DFT results

With HSEsol, we obtain for tetragonal ZnGa2P4H4 in I-4 an energy of formation of -0.26 eV per atom.

With r²SCAN, we obtain for triclinic SrCaPrSbO6 (110) in P-1 a surface energy of 1.15 J/m².

With r²SCAN+U, we obtain for TlAl7Cr8Sb8O48 in Cmm2 (remark: the magnetic order is undecided) a largest atomic moment of 1.79 μB, a magnetisation of 0.25 T and a lead of parallel spins over the best other order of 0.0 meV per magnetic atom.

With G0W0 from r²SCAN, we obtain for ThTe2 in Pnma (start: r²SCAN) a least direct gap by G0W0 from r2SCAN of 0.82 eV and an excess of the least direct gap over the band gap by G0W0 from r2SCAN of 0.00 eV.

With r²SCAN, we obtain for rhombohedral Ti2AsSe2 in R-3m a net moment of 0.00 μB per atom.

With phonons alone in PBEsol, at 300 K, we obtain for hexagonal Sc11Tl2B20 (scandium thallium boride) in P-6m2 a mean free path of electrons at 300 K of 9.3 nm.

With r²SCAN, we obtain for trigonal KSr2NF2 (01-12) in P-3m1 a surface energy of 0.44 J/m².

With r²SCAN+rVV10, we obtain for KSc21Te32 in P2/m a volume of 30.1 Å³ per atom.

Calculations on orthorhombic AcPd2Pb intermetallic in Pmma with r²SCAN yield a density of 10.96 g/cm³, an energy above competing phases of -56 meV/atom, a cohesive energy of 4.40 eV/atom and a states at Fermi level of 0.39 per eV per atom.

Calculations on MoReB in Fmmm with r²SCAN yield a density of 13.77 g/cm³, an energy above competing phases of 53 meV/atom, a cohesive energy of 6.76 eV/atom and a states at Fermi level of 0.56 per eV per atom.

With r²SCAN, we obtain for delafossite CuInO2 in R-3m an energy of formation of -1.33 eV per atom.

Calculations on hexagonal PtGa intermetallic in P63/mmc with r²SCAN yield a volume of 16.2 Å³ per atom.

Calculations on monoclinic Pb2O3 (lead sesquioxide) in P21/c with r²SCAN yield a volume of 15.6 Å³ per atom. In the lab, Pb2O3 (P21/c) shows a volume of 15.28 Å³/atom (diffraction).

Calculations on trigonal Hf2Sn2N (hafnium tin nitride) in P-3m1 with r²SCAN yield a density of 10.01 g/cm³, an energy above competing phases of 169 meV/atom, a cohesive energy of 5.59 eV/atom and a states at Fermi level of 0.33 per eV per atom.

Calculations on tetragonal LiCaCuSnS4 in I-4 with r²SCAN+rVV10 yield a net moment of 0.00 μB per atom.

With r²SCAN, we obtain for K2La4O4Te3 in I4/mmm a net moment of 0.00 μB per atom.

Calculations on an interstitial H atom in hexagonal La3AgSnS7 (lanthanum silver tin sulfide) in P63 with the study of a defect in HSE06 (on r²SCAN's structures) yield a defect's acceptor level by HSE06, above the valence-band top of 1.80 eV, a defect's deepest level by HSE06, from the nearer band edge of 1.17 eV and an interstitial hydrogen's donor level below the conduction-band bottom, by HSE06 of 1.17 eV.

Calculations on tetragonal CaZr(AsO4)2 in I-4m2 with HSE yield an energy of formation of -2.25 eV per atom.

Calculations on rhombohedral WBS3 in R3m with HSE06+D3 yield a computed band gap of 1.67 eV.

Calculations on orthorhombic La2Al9 intermetallic in Cmcm with r²SCAN yield a bulk modulus of 72 GPa.

With r²SCAN+rVV10, we obtain for tetragonal AlTaO4 (aluminium tantalate) in I41md a mean electron mass of 1.35 electron masses.

With HSE, we obtain for tetragonal Ag2AlBO4 in I-4 a computed band gap of 2.48 eV.

With r²SCAN+rVV10, we obtain for cubic Li2MgF4 (lithium magnesium fluoride) in Fd-3m a bulk modulus of 74 GPa.

With r²SCAN+D4, we obtain for monoclinic Y4Th3Te12 (yttrium thorium telluride) in Cm a computed band gap of 1.17 eV.

With r²SCAN, we obtain for orthorhombic TlErZnS3 (thallium erbium zinc sulfide) in Cmcm a density of 6.06 g/cm³ and an energy above competing phases of 44 meV/atom.

Calculations on Ni3Ga2Sb in P6/mmm with LDA yield a bulk modulus of 155 GPa.

With r²SCAN+U, scaled to measurement, we obtain for olivine-type Mg2SiS4 an energy of Mn²⁺'s emission from r2SCAN+U of 1.80 eV.

With r²SCAN+rVV10, we obtain for rhombohedral LiZr6BCl12 in R-3 a volume of 22.0 Å³ per atom.

Calculations on tetragonal BiAlSnO6 (bismuth aluminum tin oxide) in P42nm with r²SCAN+rVV10 yield a net moment of 0.00 μB per atom.

With r²SCAN+U, we obtain for CdMnTeO6 in P312 a bulk modulus of 135 GPa.

With r²SCAN, we obtain for the (101) facet of orthorhombic PdSn2 intermetallic in Cmce a surface energy of 0.59 J/m².

Calculations on tetragonal Ru2TlP2 (ruthenium thallium phosphide) in I4/mmm with r²SCAN yield an energy of formation of -0.41 eV per atom.